Simulation summary

| Crystal | Space group | System | experiment | Method | Remark | Result |
|---|---|---|---|---|---|---|
| gallium aluminum antimonide GaAl3Sb4 | Amm2 | - | - | PET-MAD-S 1.6 (machine-learned potential) | - | mean atomic volume 29.4 Å³/atom |
| open-framework Si (Si24) | - | uniaxial strain ∥ [010]: -1.6% | unstrained Si (Fd-3m): volume 20.02 Å³/atom (300 K, diffraction) | r²SCAN | - | mean atomic volume 21.5 Å³/atom |
| calcium rhodium gallium silicide CaRh2GaSi | I4mm | - | - | HSE | - | DOS within ~0.2 eV of EF 0.318 states/eV per atom; Hill shear modulus 59.65 GPa; isotropic Young's modulus in the Voigt–Reuss–Hill (VRH) scheme 151.4 GPa; second-order elastic constant C11 194.4 GPa; second-order elastic constant C12 88.24 GPa; second-order elastic constant C13 70.05 GPa |
| intermetallic V2MoIr | Fm-3m | - | - | SG4 | - | DOS within ~0.2 eV of EF 1.020 states/eV per atom |
| lanthanum antimonide La2Sb | P4/nmm | - | La2Sb (I4/mmm): formation enthalpy -293.8 kJ/mol (300 K, direct-reaction isoperibol calorimetry) | optB88-vdW | - | enthalpy of formation -0.89 eV/atom |
| V6CN5 | P-3m1 | - | - | HSE | - | calculated bandgap energy 0.00 eV |
| HgCd5S3Se3 | P3m1 | - | - | GGA-PBEsol | - | enthalpy of formation -0.52 eV/atom |
| Ga3AlNAs3 | Pmm2 | - | - | HSE | - | calculated minimum direct band gap 0.630 eV |
| potassium molybdenum fluoride K2MoF5 | P4/mmm | - | - | TPSS | not the ground state; doubtful: it includes the strain energy of another functional's geometry | enthalpy of formation -2.51 eV/atom |
| rubidium tantalum fluoride RbTaF6 | Fm-3m | uniaxial strain ∥ [111]: +2% | - | HSE | - | calculated bandgap energy 8.81 eV |
| intermetallic Rb2AuBi | Cmcm | - | - | r²SCAN | - | lowest q = 0 optical phonon frequency ν_opt (minus sign if imaginary) 24.62 cm-1 |
| niobium vanadium nitride NbVN2 | P3m1 | using the NbAlN2 cell parameters | - | GGA-PBEsol | - | phonon-limited basal-plane resistivity at room temperature 110.3 μΩ-cm; phonon-limited resistivity along the c axis at room temperature 78.45 μΩ-cm; λep 1.275; electronic mean free path ℓ at room temperature 1.569 nm |
| Zn8S3SeTe4 | P3m1 | - | - | r²SCAN | - | lowest q = 0 optical phonon frequency ν_opt (minus sign if imaginary) 24.02 cm-1; lattice thermal conductivity (κxx + κyy + κzz)/3 at room temperature 7.887 W/(m·K); κ_lat ⊥ c at room temperature 8.340 W/(m·K); κL along the c axis at room temperature 6.982 W/(m·K); isotropic average of the lattice thermal conductivity tensor at room temperature in the absence of isotopic disorder 8.161 W/(m·K) |
| Ta5Pd | Cmmm | - | - | TM | - | DOS within ~0.2 eV of EF 0.882 states/eV per atom |
| In2Ga5P6Sb | R3m | - | - | PET-OMAD-S (machine-learned potential) | - | lowest q = 0 optical phonon frequency ν_opt (minus sign if imaginary) 23.73 cm-1 |
| sodium lanthanum bismuth selenide Na2LaBiSe4 | P2/m | - | - | MACE-MPA-0 (machine-learned potential) | - | mean atomic volume 28.4 Å³/atom |